Calculated properties

According to LDA, a two-dimensional crystal of Sn4PbGe3Se8 (remark: doubtful) has an electron affinity (EA) of 3.7 eV.
At the PBE+D3 level, a sheet of Ga4SeS3 (Cm) (2 layers) (remark: doubtful) shows an electron affinity (EA) of 4.0 eV.
According to PBEsol+D3, an In2BAs3(11-20) slab (P3m1, #156) (4.0 Å film) has an electron affinity (EA) of 3.7 eV.
According to PBE+D3(BJ), a Ga2AsP(0 1 0) slab (Cm, #8) (17.6 Å film) has an electron affinity (EA) of 3.8 eV.
At the r2SCAN level, the (1 1 0) surface plane of silicon (Si) (C2/m, #12) (13.9 Å film, hydrogen-capped) shows an electron affinity (EA) of 3.6 eV.
According to revPBE+D3(BJ), a monoclinic InGaO3(1 0 0) slab (C2/m, #12) (12.9 Å film) has an electron affinity (EA) of 4.9 eV.
At the PBE level, a NaLiCl2(1 1 0) slab (P4/mmm, #123) (5.4 Å film) shows an electron affinity (EA) of 1.5 eV.
According to HSE03, a Pb2SnS2Te(11-20) slab (P3m1, #156) (4.3 Å film) has an electron affinity (EA) of 3.2 eV.
At the PBE level, the (100) surface of θ-Al2O3 (C2/m) (11.6 Å film) shows an electron affinity (EA) of 2.6 eV. When Al2O3 (amorphous) is measured, the electron affinity is 3 eV.
According to revPBE, the (11-20) surface of NaBiSSe (R3m) (4.1 Å film) has an electron affinity (EA) of 2.7 eV.
At the PBEsol level, a Ga2AlAs3(11-20) slab (P3m1, #156) (10.0 Å film) shows an electron affinity (EA) of 4.4 eV.
At the PBE level, a 2H delafossite GaCuO2(10-10) slab (13.1 Å film) shows an electron affinity (EA) of 4.5 eV.
At the LAK level, the (11-20) surface of Ge5SSe2Te2 (R3m) (8.0 Å film) shows an electron affinity (EA) of 3.9 eV.
At the PBEsol level, the (11-20) surface of AgBiPI (R3m) (8.1 Å film) shows an electron affinity (EA) of 4.2 eV.
According to PBEsol, the (001) surface of rock-salt NaF (Fm-3m) (6.9 Å film) has an electron affinity (EA) of 1.1 eV.
At the PBEsol level, a HgZnSeTe(11-20) slab (R3m, #160) (8.6 Å film) shows an electron affinity (EA) of 4.4 eV.
According to PBEsol, the (111) surface of C (Fd-3m) (8.2 Å film, hydrogen-capped) has an electron affinity (EA) of 0.8 eV.
At the BLYP level, the (11-20) surface of YAlO3 (R-3c) (8.0 Å film) shows an electron affinity (EA) of 2.1 eV.
According to PBE+D3(BJ), a two-dimensional crystal of tetradymite-type Sb2SeTe2 (1 layer) has an electron affinity (EA) of 4.2 eV.
At the PBE level, a neutral missing Te atom (V_Te) in a sheet of MoSTe (under +1% of biaxial strain in its plane, 36-atom cell) (remark: doubtful) shows an electron affinity (EA) of 3.9 eV.
At the PBE level, the (1 0 0) surface plane of baddeleyite (zirconia) (5.1 Å film) shows an electron affinity (EA) of 3.9 eV. Experimentally, ZrO2 (phase not stated) has an electron affinity of 2.07 eV.
At the PBE0@PBE level, the (110) surface of zinc-blende ZnS (F-43m) (7.6 Å film) shows an electron affinity (EA) of 2.9 eV. As measured, it has an electron affinity of 3.8 eV ((110) face, photoemission ionisation energy minus band gap).
According to HSE06@PBE, the (0 1 0) surface plane of alumotantite (aluminum tantalate) (16.9 Å film) has an electron affinity (EA) of 3.1 eV.
At the PBEsol level, an InGa4As4Sb(11-20) slab (R3m, #160) (4.1 Å film) shows an electron affinity (EA) of 3.7 eV.
At the PBE0@PBE level, a beta-germanium nitride(0001) slab (4.6 Å film) shows an electron affinity (EA) of 5.0 eV.
At the LDA level, a two-dimensional crystal of α-germanium selenide (1 layer) shows an electron affinity (EA) of 3.6 eV. In the lab, GeSe (Pnma) shows an electron affinity of 4.27 eV (ionisation energy less the band gap).
According to HSE06, the (001) surface of HfWO4 (P21) (10.3 Å film) has an electron affinity (EA) of 2.6 eV.
At the PBEsol level, a monoclinic Ba2BiTaO6(0 1 0) slab (12.1 Å film) shows an electron affinity (EA) of 2.7 eV.
According to PBEsol, a Hg4CdSeTe4(11-20) slab (R3m, #160) (4.6 Å film) has an electron affinity (EA) of 3.8 eV.
At the r2SCAN level, an In5P2As3(11-20) slab (R3m, #160) (6.5 Å film) shows an electron affinity (EA) of 4.4 eV.
At the HSE06 level, a two-dimensional crystal of MoSSe (remark: doubtful) shows an electron affinity (EA) of 4.2 eV.
At the HSE06 level, a two-dimensional crystal of Al4P3N shows an electron affinity (EA) of 3.6 eV.